Crystal	Space group	System	experimental value	Method	Remark	Calculated energy gap [eV]
Mo1 V1	Fd-3m	(001) face, 10.6 Å thick	-	DFT-PBEsol	-	0.00
V3Mn2Al2	R-3m	(10-11) surface, 7.0 Å film	-	PBEsol+DMFT	-	0.00
Al2 Y8 Zn1	C2/m	-	-	HISS	-	0.00
Ni3Sn	P63/mmc	(10-10) surface, 13.6 Å film	bulk Ni3Sn (P63/mmc): band gap 0 eV (a metal, no gap)	r2SCAN+rVV10	-	0.00
Al5 Cu1 Ni4	P4/mmm	-	-	HSE12	-	0.00
Rh1 Sn1 Te1	P2_1/c	(110) face, 8.8 Å thick	-	HISS+SOC	doubtful	0.38
Ag5Al	-	(11-20) film, about 9 Å thick ({110} on the underlying cubic axes)	-	MS-B86bl	-	0.00
Sn1 Te4 Zr1	P2/m	2D sheet, 1-layer	-	HISS	-	0.00